First-principles data

DFT (r2SCAN) run on Co15Th2Br2 in P-3, No. 147 finished: lattice mismatch strain with hexagonal BN(0001) for the best simple match that retains symmetry = 1.6 %
DFT (r2SCAN) run on full-Heusler FeCo2Si finished: heat of formation = -0.42 eV atom⁻¹ [experiment: formation enthalpy = -154 kJ/mol (powder, 298 K, high-temperature direct synthesis calorimetry)]
DFT (r2SCAN) run on YAlO3 in Pnma finished: heat of formation = -3.64 eV atom⁻¹ [experiment: formation enthalpy = -1813.4 kJ/mol (perovskite, 298 K)]
r2SCAN+rVV10 run on Ca9Sb4As2O2 in I4/m finished: epitaxial strain on silicon (001) at the optimal symmetry-conserving lattice match = 0.9 %, minimal coincident interface area (MCIA) with Si(001) at 2% tolerance = 59 Å², misfit strain for the best simple lattice match to Si(001) = 0.9 %